Relaxed structures from a DFT study of Ni on Sr's site in SrBi2Ta2O9 (Cmc21)

They can include metastable forms and reference structures, such as a clean host or a free molecule. Learned potentials proposed many of the starting structures, and made any amorphous part.

A periodic cell (Bi16NiO72Sr7Ta16, charge +2), relaxed in HSE06 with forces of up to 0.17 eV/Å left:
112
Lattice="0 0 -11.1166 0 11.1055 -5.5583 12.5713 -2.7764 0" pbc="T T T"
O 1.685 8.33 -15.416
O 10.435 8.314 -15.439
O 6.27 8.45 -15.101
Ta 10.487 4.213 -14.061
O 8.654 4.538 -14.117
Ta 2.093 6.99 -14.059
O 3.931 7.303 -14.099
O 0.004 6.701 -14.007
Sr 0.005 9.7 -14.013
Bi 5.087 3.99 -13.561
Bi 7.558 6.754 -13.463
Bi 5.041 9.517 -13.477
O 10.45 2.659 -12.725
O 2.112 5.435 -12.725
O 10.423 8.311 -12.705
O 10.862 5.51 -12.63
O 1.719 8.289 -12.63
O 1.408 2.691 -12.492
O 6.264 2.658 -12.365
O 6.322 5.434 -12.338
O 6.303 8.221 -12.319
Ni 12.567 -0.192 -11.266
O 8.584 0.979 -11.281
Ta 10.33 1.461 -11.26
O 12.566 1.563 -11.327
O 3.98 3.762 -11.288
Ta 2.234 4.236 -11.262
O 8.648 6.571 -11.336
O 3.935 9.351 -11.334
O 0.003 9.961 -11.319
Ta 10.474 6.92 -11.227
Sr 0.006 7.016 -11.222
Ta 2.11 9.7 -11.228
Bi 7.523 -1.22 -10.703
Bi 5.052 1.559 -10.73
Bi 7.518 4.358 -10.707
Bi 5.059 7.148 -10.673
O 11.185 -0.014 -10.044
O 1.378 2.763 -10.045
O 2.13 -0.016 -9.878
O 10.475 2.762 -9.918
O 2.093 5.536 -9.919
O 10.874 5.583 -9.872
O 1.708 8.361 -9.872
O 10.442 8.39 -9.921
O 6.264 2.904 -9.565
O 6.311 5.687 -9.551
O 6.292 0.117 -9.543
O 6.274 8.482 -9.543
O 8.784 -0.852 -8.724
O 3.777 1.937 -8.731
O 8.66 4.531 -8.558
O 0.006 6.706 -8.583
O 3.918 7.294 -8.569
Ta 10.563 -1.42 -8.464
Ta 2.007 1.36 -8.467
O 12.568 -1.684 -8.425
Sr 12.569 1.461 -8.377
Ta 10.489 4.201 -8.411
Ta 2.082 6.974 -8.411
Sr 0.005 9.71 -8.426
Bi 5.019 3.983 -7.953
Bi 7.546 1.205 -7.941
Bi 7.563 6.742 -7.894
Bi 4.997 9.511 -7.873
O 10.506 2.73 -7.152
O 2.079 5.502 -7.151
O 10.446 8.217 -7.193
O 2.153 -0.015 -7.146
O 10.894 -0.011 -7.123
O 1.67 2.765 -7.122
O 10.907 5.494 -7.082
O 1.676 8.269 -7.081
O 6.343 -0.164 -6.788
O 6.184 2.582 -6.814
O 6.329 5.396 -6.779
O 6.254 8.171 -6.764
O 8.65 1.016 -5.793
O 3.915 3.757 -5.782
O 8.696 6.491 -5.787
O 3.883 9.29 -5.793
Sr 12.569 -1.391 -5.675
Ta 10.479 1.357 -5.677
Ta 2.081 4.133 -5.675
O 0.004 4.397 -5.733
Sr 0.002 6.922 -5.662
Ta 10.537 6.984 -5.679
Ta 2.047 9.76 -5.677
O 0 9.877 -5.732
Bi 7.522 -1.198 -5.155
Bi 5.005 1.615 -5.183
Bi 7.586 4.406 -5.168
Bi 5.026 7.13 -5.137
O 2.129 0.064 -4.363
O 10.507 2.809 -4.36
O 2.077 5.585 -4.361
O 10.887 0.038 -4.289
O 1.674 2.814 -4.287
O 10.898 5.555 -4.3
O 6.301 0.153 -4.023
O 6.25 2.9 -4.017
O 6.326 5.671 -4
O 12.568 -1.668 -3.053
Sr 12.567 1.454 -2.997
Ta 10.543 -1.427 -2.897
O 8.756 -0.9 -2.875
Ta 2.024 1.352 -2.895
O 3.805 1.891 -2.878
Bi 7.479 1.192 -2.449
O 2.121 -0.11 -1.634
O 11.153 -0.085 -1.375
O 6.288 -0.137 -1.239

A periodic cell (Bi16NiO72Sr7Ta16, charge +1, net moment 1 μB), relaxed in HSE06:
112
Lattice="0 0 -11.1166 0 11.1055 -5.5583 12.5713 -2.7764 0" pbc="T T T"
O 1.68 8.33 -15.424
O 10.426 8.314 -15.442
O 6.267 8.467 -15.101
Ta 10.486 4.21 -14.054
O 8.651 4.553 -14.125
Ta 2.094 6.987 -14.052
O 3.931 7.326 -14.107
O 0.003 6.699 -14.017
Sr 0.004 9.702 -14.012
Bi 5.062 3.972 -13.524
Bi 7.544 6.749 -13.458
Bi 5.048 9.521 -13.467
O 10.425 2.662 -12.749
O 2.142 5.438 -12.75
O 10.425 8.301 -12.713
O 10.863 5.508 -12.637
O 1.714 8.287 -12.637
O 1.417 2.653 -12.518
O 6.259 2.65 -12.346
O 6.313 5.424 -12.33
O 6.296 8.216 -12.318
Ni 12.568 -0.269 -11.264
O 8.666 0.933 -11.317
Ta 10.421 1.464 -11.262
O 12.569 1.711 -11.33
O 3.898 3.705 -11.328
Ta 2.146 4.237 -11.264
O 8.646 6.561 -11.341
O 3.934 9.346 -11.339
O 0.001 9.961 -11.317
Ta 10.474 6.935 -11.232
Sr 0.003 6.999 -11.226
Ta 2.106 9.714 -11.233
Bi 7.545 -1.197 -10.692
Bi 5.029 1.575 -10.713
Bi 7.518 4.368 -10.697
Bi 5.054 7.159 -10.668
O 11.167 -0.05 -10.02
O 1.398 2.725 -10.021
O 2.137 -0.017 -9.881
O 10.44 2.767 -9.909
O 2.134 5.541 -9.911
O 10.869 5.581 -9.875
O 1.708 8.359 -9.876
O 10.436 8.386 -9.93
O 6.247 2.922 -9.565
O 6.309 0.139 -9.545
O 6.311 5.699 -9.55
O 6.271 8.494 -9.546
O 8.764 -0.861 -8.692
O 3.8 1.918 -8.699
O 0.007 6.7 -8.586
O 3.921 7.32 -8.561
Ta 10.559 -1.406 -8.479
Ta 2.011 1.372 -8.481
O 8.654 4.546 -8.547
O 12.568 -1.695 -8.406
Sr 12.57 1.454 -8.407
Ta 10.486 4.202 -8.42
Ta 2.084 6.975 -8.42
Sr 0.003 9.709 -8.437
Bi 7.546 1.206 -7.929
Bi 5.012 3.982 -7.936
Bi 7.56 6.741 -7.884
Bi 5.006 9.515 -7.869
O 2.146 -0.026 -7.155
O 10.505 2.731 -7.155
O 2.083 5.503 -7.155
O 10.441 8.208 -7.202
O 10.894 -0.011 -7.123
O 1.673 2.764 -7.124
O 10.912 5.494 -7.085
O 1.669 8.269 -7.083
O 6.347 -0.157 -6.779
O 6.188 2.59 -6.804
O 6.323 5.398 -6.776
O 6.256 8.175 -6.765
O 8.655 1.014 -5.792
O 3.912 3.757 -5.782
O 8.693 6.491 -5.794
O 3.885 9.293 -5.798
Sr -0.001 1.382 -5.682
Ta 10.488 1.36 -5.678
Ta 2.076 4.136 -5.675
O 0.005 4.398 -5.74
Sr 0.002 6.921 -5.665
Ta 10.537 6.979 -5.678
Ta 2.043 9.755 -5.677
O -0.001 9.887 -5.736
Bi 5.016 1.614 -5.157
Bi 7.568 4.401 -5.152
Bi 7.528 -1.186 -5.138
Bi 5.031 7.143 -5.133
O 2.131 0.059 -4.371
O 10.505 2.817 -4.372
O 2.079 5.594 -4.373
O 10.89 0.039 -4.29
O 1.675 2.815 -4.287
O 10.901 5.555 -4.307
O 6.318 0.167 -4.009
O 6.243 2.915 -4.003
O 6.322 5.687 -3.999
O 12.567 -1.689 -3.084
Sr 12.568 1.45 -2.96
Ta 10.544 -1.417 -2.884
O 8.745 -0.907 -2.904
Ta 2.023 1.361 -2.883
O 3.82 1.872 -2.903
Bi 7.511 1.188 -2.408
O 2.122 -0.12 -1.644
O 11.146 -0.122 -1.4
O 6.305 -0.137 -1.23

A periodic cell (Bi16NiO72Sr7Ta16, net moment 2 μB), relaxed in HSE06:
112
Lattice="0 0 -11.1166 0 11.1055 -5.5583 12.5713 -2.7764 0" pbc="T T T"
O 1.646 8.387 -15.46
O 10.418 8.404 -15.539
O 6.255 8.481 -15.132
O 3.912 7.342 -14.171
O 8.667 4.557 -14.139
O -0.001 6.699 -14.104
Ta 10.499 4.182 -14.011
Ta 2.079 6.959 -14.028
Sr 0.013 9.7 -13.992
Bi 7.529 6.737 -13.474
Bi 5.034 9.542 -13.473
Bi 4.99 3.961 -13.443
O 10.483 2.719 -12.715
O 1.693 2.765 -12.67
O 2.107 5.511 -12.746
O 10.894 5.514 -12.658
O 1.694 8.296 -12.663
O 10.493 8.275 -12.747
O 6.239 8.171 -12.354
O 6.255 2.633 -12.332
O 6.305 5.408 -12.332
O 8.701 0.972 -11.354
O 3.913 3.783 -11.372
O 8.659 6.555 -11.369
O 3.925 9.351 -11.366
Ta 10.542 1.344 -11.264
O 0.018 4.468 -11.315
O 12.564 7.172 -11.305
Ta 2.057 4.135 -11.235
Ta 10.494 6.926 -11.218
Sr 0.035 6.952 -11.235
Ta 2.091 9.736 -11.238
Bi 7.521 -1.192 -10.723
Bi 5.036 1.589 -10.692
Bi 7.534 4.365 -10.695
Bi 5.031 7.151 -10.706
Ni 12.083 -1.757 -10.632
O 11.001 -0.1 -9.965
O 10.466 8.376 -9.963
O 2.3 0.037 -9.922
O 10.485 2.741 -9.889
O 1.721 2.828 -9.855
O 2.107 5.622 -9.95
O 10.882 5.564 -9.884
O 1.693 8.382 -9.873
O 6.316 0.153 -9.572
O 6.259 2.932 -9.563
O 6.319 5.717 -9.576
O 6.261 8.473 -9.566
O 0.011 1.063 -8.698
O 8.648 -0.974 -8.552
O 12.568 3.922 -8.559
O 8.681 4.562 -8.562
Ta 2.117 1.406 -8.499
O 3.945 1.8 -8.516
Sr 0.023 4.178 -8.483
Ta 10.508 4.152 -8.466
Ta 2.073 6.973 -8.455
O 3.908 7.367 -8.528
Sr 0.017 9.753 -8.455
Ta 10.445 -1.366 -8.417
Bi 7.523 1.222 -7.897
Bi 5.013 3.971 -7.9
Bi 7.521 6.759 -7.936
Bi 5.003 9.517 -7.912
O 2.044 -0.041 -7.179
O 2.075 5.503 -7.181
O 10.442 8.238 -7.212
O 10.929 -0.033 -7.136
O 1.645 2.722 -7.109
O 10.492 2.745 -7.14
O 10.958 5.537 -7.081
O 1.607 8.314 -7.078
O 6.319 -0.145 -6.788
O 6.257 2.651 -6.769
O 6.313 5.419 -6.79
O 6.268 8.207 -6.79
O 8.675 0.985 -5.816
O 12.566 1.626 -5.764
O 3.91 3.77 -5.819
O 8.651 6.559 -5.781
O 3.914 9.305 -5.826
Sr 0.032 1.363 -5.654
Ta 10.507 1.382 -5.662
Ta 2.069 4.138 -5.689
Sr 0.022 6.897 -5.67
Ta 10.463 6.902 -5.717
Ta 2.096 9.758 -5.678
O 0.017 10.27 -5.664
Bi 7.559 -1.178 -5.111
Bi 4.999 1.58 -5.094
Bi 7.508 4.338 -5.133
Bi 5.022 7.138 -5.133
O 2.114 0.071 -4.416
O 10.476 2.811 -4.373
O 2.084 5.608 -4.412
O 10.902 0.021 -4.34
O 1.688 2.819 -4.326
O 10.917 5.595 -4.338
O 6.326 0.156 -3.997
O 6.249 2.918 -3.998
O 6.304 5.697 -4.008
O 0.014 1.131 -3.064
O 8.684 -0.976 -3.024
O 3.905 1.796 -3.025
Ta 10.528 -1.375 -2.878
Ta 2.05 1.411 -2.851
Sr 0.025 4.175 -2.89
Bi 7.55 1.195 -2.346
O 2.172 -0.106 -1.677
O 10.925 -0.032 -1.566
O 6.312 -0.131 -1.215

A periodic cell (Bi16NiO72Sr7Ta16, charge -1, net moment 1 μB), relaxed in HSE06:
112
Lattice="0 0 -11.1166 0 11.1055 -5.5583 12.5713 -2.7764 0" pbc="T T T"
O 10.459 8.461 -15.6
O 1.669 8.434 -15.428
O 6.258 8.489 -15.134
O 8.649 4.547 -14.161
O 3.921 7.329 -14.171
O 0.002 6.74 -14.111
Ta 10.487 4.178 -14.022
Ta 2.086 6.954 -14.021
Sr 0.004 9.635 -13.861
Bi 7.528 6.761 -13.478
Bi 5.041 9.553 -13.463
Bi 4.993 3.971 -13.447
O 10.477 2.695 -12.805
O 2.102 5.47 -12.804
O 10.491 8.226 -12.805
O 1.691 2.747 -12.661
O 10.857 5.484 -12.626
O 1.718 8.259 -12.626
O 6.308 5.416 -12.353
O 6.248 8.182 -12.365
O 6.251 2.633 -12.345
O 8.665 1.01 -11.395
O 3.91 3.775 -11.387
O 3.941 9.367 -11.353
O 0.003 4.457 -11.324
O 8.633 6.582 -11.347
O 0.002 9.952 -11.321
Ta 10.53 1.34 -11.239
Ta 2.047 4.116 -11.237
Sr 0.002 6.953 -11.208
Ta 10.468 6.963 -11.232
Ta 2.104 9.741 -11.231
Bi 7.545 -1.193 -10.698
Bi 5.039 1.587 -10.7
Bi 7.542 4.366 -10.695
Bi 5.035 7.14 -10.688
Ni 12.555 -2.379 -10.348
O 2.088 0.128 -10.039
O 10.472 2.896 -10.038
O 2.108 5.673 -10.037
O 10.455 8.45 -10.03
O 10.871 5.635 -9.857
O 1.706 8.412 -9.856
O 10.802 0.142 -9.785
O 1.769 2.919 -9.783
O 6.329 0.157 -9.576
O 6.257 2.929 -9.574
O 6.308 5.7 -9.575
O 6.275 8.475 -9.566
O 8.631 -1.036 -8.552
O 3.941 1.729 -8.558
O 8.64 4.543 -8.592
O 0.003 6.702 -8.567
O 3.936 7.324 -8.583
O 12.569 -1.561 -8.517
Ta 10.473 -1.358 -8.48
Ta 2.098 1.419 -8.481
Ta 10.482 4.159 -8.488
Ta 2.095 6.936 -8.488
Sr 0.001 9.721 -8.465
Sr 0 4.158 -8.442
Bi 7.54 1.211 -7.891
Bi 5.03 3.979 -7.904
Bi 7.551 6.752 -7.911
Bi 5.044 9.535 -7.924
O 10.459 2.666 -7.253
O 2.115 5.444 -7.253
O 10.393 8.192 -7.298
O 2.08 -0.103 -7.247
O 10.863 -0.079 -7.058
O 1.705 2.696 -7.06
O 10.859 5.46 -7.083
O 1.716 8.238 -7.08
O 6.323 -0.141 -6.793
O 6.258 2.642 -6.791
O 6.308 5.415 -6.8
O 6.276 8.203 -6.791
O 12.568 7.152 -5.96
O 8.648 1.025 -5.778
O 3.922 3.794 -5.791
O 0.001 4.428 -5.817
O 8.656 6.562 -5.81
O 3.92 9.35 -5.796
Sr 0 1.38 -5.662
Ta 10.497 1.381 -5.684
Ta 2.077 4.156 -5.685
Ta 10.492 6.942 -5.724
Sr 0.001 6.952 -5.669
Ta 2.084 9.718 -5.724
Bi 7.573 -1.168 -5.096
Bi 5.001 1.589 -5.091
Bi 7.533 4.353 -5.127
Bi 5.026 7.149 -5.134
O 2.116 0.12 -4.47
O 10.498 2.892 -4.462
O 2.078 5.665 -4.462
O 10.906 0.09 -4.304
O 1.668 2.865 -4.305
O 10.902 5.661 -4.308
O 6.302 0.141 -3.992
O 6.247 2.935 -4.011
O 6.316 5.722 -4.026
O 0.001 1.128 -3.081
O 8.682 -0.96 -3.037
O 3.892 1.805 -3.038
Ta 10.536 -1.363 -2.858
Ta 2.035 1.412 -2.857
Sr 0.002 4.194 -2.865
Bi 7.577 1.205 -2.338
O 2.176 -0.138 -1.738
O 10.885 -0.031 -1.543
O 6.327 -0.137 -1.228

A periodic cell (Bi16NiO72Sr7Ta16, charge -2), relaxed in HSE06 with forces of up to 0.13 eV/Å left:
112
Lattice="0 0 -11.1166 0 11.1055 -5.5583 12.5713 -2.7764 0" pbc="T T T"
O 9.599 8.381 -15.515
O 1.677 8.437 -15.439
O 6.308 8.452 -15.103
O 8.651 4.536 -14.17
O 3.936 7.303 -14.2
O 0.015 6.771 -14.111
Ta 10.478 4.155 -14.049
Ta 2.11 6.938 -14.027
Sr 0.031 9.53 -13.806
Bi 5 3.969 -13.458
Bi 7.533 6.761 -13.51
Bi 5.051 9.557 -13.44
O 10.5 2.723 -12.787
O 2.108 5.471 -12.811
O 10.538 8.222 -12.833
O 1.69 2.759 -12.671
O 10.843 5.47 -12.621
O 1.77 8.243 -12.614
O 6.307 5.413 -12.37
O 6.258 8.18 -12.357
O 6.27 2.653 -12.344
O 8.661 1.087 -11.387
O 3.902 3.8 -11.414
O 8.634 6.608 -11.353
O 3.946 9.427 -11.368
O 0.018 4.464 -11.329
O 0.009 9.935 -11.317
Ta 10.517 1.374 -11.234
Ta 2.046 4.121 -11.237
Sr 12.567 4.175 -11.196
Ta 10.464 6.951 -11.243
Ta 2.107 9.746 -11.214
Bi 5.103 1.547 -10.745
Bi 7.542 4.365 -10.7
Bi 5.062 7.114 -10.663
Bi 7.645 -1.241 -10.574
Ni 12.549 -2.492 -10.17
O 2.133 0.128 -10.029
O 10.507 2.865 -9.994
O 2.109 5.682 -10.035
O 10.464 8.419 -10.012
O 10.804 0.059 -9.884
O 10.874 5.626 -9.868
O 1.793 2.908 -9.791
O 1.716 8.424 -9.846
O 6.269 2.927 -9.595
O 6.312 5.687 -9.589
O 6.28 8.493 -9.583
O 6.317 0.154 -9.544
Ta 10.522 -1.497 -8.656
O 12.542 -1.532 -8.597
O 8.653 4.56 -8.581
O 0.011 6.702 -8.564
O 3.926 7.313 -8.571
O 8.637 -0.871 -8.548
Ta 2.138 1.419 -8.483
Sr 12.535 1.36 -8.473
O 3.953 1.739 -8.487
Ta 2.091 6.939 -8.478
Ta 10.505 4.216 -8.432
Sr 12.551 6.969 -8.434
Bi 7.61 1.148 -7.922
Bi 5.049 3.96 -7.911
Bi 5.103 9.558 -7.926
Bi 7.652 6.732 -7.847
O 2.033 -0.089 -7.247
O 10.468 2.705 -7.224
O 2.111 5.457 -7.246
O 10.362 8.259 -7.219
O 10.855 -0.071 -7.117
O 1.681 2.694 -7.078
O 10.902 5.512 -7.088
O 1.675 8.269 -7.071
O 6.33 -0.137 -6.791
O 6.269 2.661 -6.765
O 6.318 5.42 -6.8
O 6.323 8.212 -6.784
O 8.681 6.434 -5.903
O 12.512 7.284 -5.881
O 8.649 1.024 -5.784
Ta 10.509 1.313 -5.752
O 3.905 3.796 -5.805
O 0.006 4.422 -5.834
O 3.929 9.361 -5.797
Sr 12.542 -1.412 -5.691
Ta 2.062 4.147 -5.696
Sr 12.542 4.172 -5.657
Ta 2.116 9.719 -5.72
Ta 10.505 7.094 -5.587
Bi 7.566 4.339 -5.175
Bi 5.082 7.131 -5.167
Bi 7.59 -1.188 -5.114
Bi 5.043 1.593 -5.123
O 2.103 0.121 -4.461
O 10.529 2.868 -4.451
O 2.064 5.651 -4.461
O 10.91 0.061 -4.337
O 1.658 2.853 -4.316
O 10.888 5.699 -4.289
O 6.335 5.704 -4.054
O 6.321 0.132 -4.013
O 6.261 2.917 -3.995
O 12.556 -1.644 -3.076
O 8.678 -0.971 -3.064
O 3.88 1.794 -3.028
Ta 10.536 -1.35 -2.853
Ta 2.034 1.42 -2.857
Sr 12.559 1.427 -2.88
Bi 7.577 1.207 -2.349
O 2.145 -0.125 -1.718
O 10.854 0.023 -1.593
O 6.286 -0.064 -1.246

A periodic cell (Bi16NiO72Sr7Ta16), relaxed in HSE06:
112
Lattice="0 0 -11.1166 0 11.1055 -5.5583 12.5713 -2.7764 0" pbc="T T T"
O 10.689 8.485 -15.642
O 1.673 8.434 -15.428
O 6.265 8.482 -15.135
O 8.641 4.531 -14.158
O 3.923 7.32 -14.168
O 0.001 6.749 -14.116
Ta 10.48 4.174 -14.014
Ta 2.089 6.951 -14.015
Sr 0.001 9.579 -13.825
Bi 7.524 6.771 -13.471
Bi 5.045 9.56 -13.474
Bi 4.99 3.978 -13.445
O 10.492 2.693 -12.799
O 2.089 5.468 -12.799
O 10.525 8.216 -12.819
O 1.696 2.741 -12.647
O 10.844 5.474 -12.614
O 1.725 8.249 -12.613
O 6.275 2.655 -12.351
O 6.242 8.184 -12.361
O 6.301 5.428 -12.337
O 8.659 1.028 -11.418
O 3.92 3.795 -11.402
O 3.942 9.378 -11.355
O 0.004 4.445 -11.289
O 8.63 6.6 -11.348
O 0.001 9.938 -11.308
Ta 10.521 1.33 -11.24
Ta 2.055 4.108 -11.238
Sr -0.001 6.946 -11.2
Ta 10.465 6.963 -11.221
Ta 2.105 9.738 -11.222
Bi 7.524 -1.211 -10.74
Bi 5.072 1.573 -10.735
Bi 7.534 4.366 -10.706
Bi 5.034 7.145 -10.705
Ni 12.565 -2.457 -10.256
O 1.864 0.155 -10.083
O 10.463 2.909 -10.032
O 2.117 5.688 -10.034
O 10.459 8.46 -10.033
O 10.751 0.16 -9.765
O 1.821 2.937 -9.763
O 10.861 5.644 -9.843
O 1.713 8.422 -9.844
O 6.339 0.15 -9.599
O 6.264 2.922 -9.58
O 6.301 5.702 -9.568
O 6.278 8.472 -9.56
O 12.569 -1.541 -8.643
O 8.623 -1.136 -8.58
O 3.95 1.624 -8.591
O 8.645 4.556 -8.565
O 0.003 6.719 -8.559
O 3.929 7.336 -8.565
Ta 10.454 -1.349 -8.458
Ta 2.116 1.426 -8.461
Ta 10.476 4.146 -8.501
Sr 0 4.156 -8.456
Ta 2.098 6.922 -8.5
Sr 0.002 9.73 -8.464
Bi 5.064 9.551 -7.967
Bi 7.525 1.226 -7.909
Bi 5.045 3.997 -7.905
Bi 7.524 6.764 -7.936
O 2.044 -0.113 -7.262
O 10.364 8.187 -7.302
O 10.471 2.673 -7.244
O 2.105 5.449 -7.246
O 10.88 -0.1 -7.062
O 1.692 2.674 -7.065
O 10.882 5.483 -7.064
O 1.696 8.26 -7.061
O 6.33 -0.139 -6.807
O 6.264 2.64 -6.803
O 6.293 5.424 -6.802
O 6.269 8.224 -6.794
O 12.563 7.273 -5.925
O 8.657 1.011 -5.794
O 3.916 3.785 -5.814
O 0.004 4.413 -5.82
O 8.63 6.625 -5.756
Ta 10.463 6.902 -5.752
Ta 2.112 9.679 -5.751
Ta 10.502 1.383 -5.673
Ta 2.075 4.159 -5.674
Sr 0.001 6.929 -5.661
O 3.94 9.421 -5.726
Sr 0.002 1.371 -5.631
Bi 7.582 -1.161 -5.11
Bi 4.993 1.585 -5.093
Bi 7.52 4.345 -5.114
Bi 5.031 7.141 -5.124
O 2.114 0.129 -4.475
O 10.494 2.885 -4.459
O 2.083 5.659 -4.46
O 10.907 0.092 -4.3
O 1.673 2.865 -4.3
O 10.888 5.659 -4.309
O 6.293 0.126 -3.998
O 6.25 2.928 -4.026
O 6.303 5.717 -4.019
O 0.001 1.131 -3.068
O 8.682 -0.945 -3.041
O 3.897 1.809 -3.038
Ta 10.531 -1.367 -2.851
Ta 2.043 1.407 -2.85
Sr 0.003 4.187 -2.85
Bi 7.593 1.215 -2.349
O 2.198 -0.144 -1.742
O 10.886 -0.037 -1.529
O 6.327 -0.121 -1.246

A periodic cell (Bi16NiO72Sr7Ta16, charge +2), relaxed in DD-RSH-CAM with forces of up to 0.12 eV/Å left:
112
Lattice="0 0 -11.1166 0 11.1055 -5.5583 12.5713 -2.7764 0" pbc="T T T"
O 1.678 8.318 -15.433
O 10.476 8.296 -15.43
O 6.233 8.494 -15.102
Ta 10.506 4.214 -14.069
O 8.68 4.537 -14.136
Ta 2.075 6.992 -14.068
O 3.906 7.303 -14.118
O 0.005 6.713 -14.018
Sr 0.004 9.702 -14.027
Bi 5.095 3.978 -13.509
Bi 7.552 6.743 -13.404
Bi 5.051 9.5 -13.418
O 10.485 2.681 -12.711
O 2.078 5.457 -12.711
O 10.873 5.523 -12.651
O 1.708 8.302 -12.652
O 10.453 8.33 -12.696
O 1.384 2.703 -12.51
O 6.222 2.603 -12.374
O 6.364 5.378 -12.341
O 6.266 8.167 -12.32
O 8.677 6.575 -11.355
O 3.907 9.353 -11.355
Ni 12.566 -0.169 -11.287
O 8.62 0.968 -11.308
Ta 10.35 1.468 -11.267
O 12.566 1.564 -11.337
O 3.944 3.749 -11.317
Ta 2.214 4.242 -11.267
O 0.003 9.953 -11.331
Ta 10.496 6.918 -11.234
Sr 0.006 7.02 -11.24
Ta 2.091 9.698 -11.235
Bi 7.525 -1.203 -10.652
Bi 5.049 1.574 -10.675
Bi 7.522 4.371 -10.647
Bi 5.058 7.157 -10.62
O 11.209 -0.019 -10.071
O 1.354 2.757 -10.073
O 2.086 -0.033 -9.869
O 10.5 2.744 -9.911
O 2.067 5.519 -9.912
O 10.884 5.574 -9.893
O 1.7 8.352 -9.893
O 10.475 8.37 -9.911
O 6.225 2.951 -9.57
O 6.348 5.733 -9.553
O 6.331 0.161 -9.548
O 6.233 8.528 -9.549
O 3.75 1.934 -8.753
O 8.81 -0.852 -8.744
O 8.686 4.531 -8.58
O 0.006 6.718 -8.598
O 3.893 7.289 -8.588
Ta 10.575 -1.423 -8.465
Ta 1.996 1.356 -8.467
O 12.568 -1.669 -8.432
Sr 12.569 1.469 -8.391
Ta 10.507 4.201 -8.418
Ta 2.065 6.974 -8.418
Sr 0.005 9.71 -8.443
Bi 7.544 1.185 -7.883
Bi 5.019 3.966 -7.895
Bi 7.558 6.73 -7.837
Bi 4.994 9.495 -7.819
O 10.48 8.239 -7.176
O 2.122 0.004 -7.137
O 10.905 0 -7.145
O 10.538 2.75 -7.143
O 1.66 2.775 -7.145
O 2.047 5.521 -7.142
O 10.91 5.506 -7.106
O 1.672 8.282 -7.106
O 6.395 -0.223 -6.791
O 6.137 2.524 -6.817
O 6.367 5.342 -6.784
O 6.216 8.125 -6.767
O 8.68 1.016 -5.815
O 3.886 3.753 -5.801
O 8.719 6.491 -5.802
O 3.857 9.298 -5.806
Sr 12.57 -1.396 -5.687
Ta 10.501 1.358 -5.683
Ta 2.059 4.133 -5.681
O 0.004 4.385 -5.745
Sr 0.002 6.924 -5.679
Ta 10.552 6.982 -5.683
O 12.57 7.071 -5.745
Ta 2.03 9.759 -5.681
Bi 7.52 -1.185 -5.095
Bi 4.994 1.639 -5.12
Bi 7.591 4.419 -5.11
Bi 5.03 7.138 -5.079
O 2.097 0.044 -4.352
O 10.538 2.794 -4.353
O 2.047 5.569 -4.353
O 10.899 0.031 -4.306
O 1.66 2.807 -4.306
O 10.905 5.543 -4.317
O 6.339 0.206 -4.028
O 6.215 2.951 -4.018
O 6.36 5.716 -4.003
O 12.567 -1.658 -3.07
Sr 12.567 1.462 -3.012
Ta 10.556 -1.432 -2.906
O 8.78 -0.905 -2.905
Ta 2.008 1.347 -2.904
O 3.778 1.892 -2.91
Bi 7.48 1.175 -2.398
O 2.085 -0.087 -1.618
O 11.177 -0.074 -1.393
O 6.322 -0.183 -1.247
